[DFT-LDA] SiP (R-3m): V/N = 19.5 Å3/atom; vs measured: SiP (Cmc21): volume = 20.64 Å³/atom (293 K, diffraction)
[PET-OMat-S (machine-learned potential)] Ge3C2 (Imm2, #44): V/N = 14.0 Å3/atom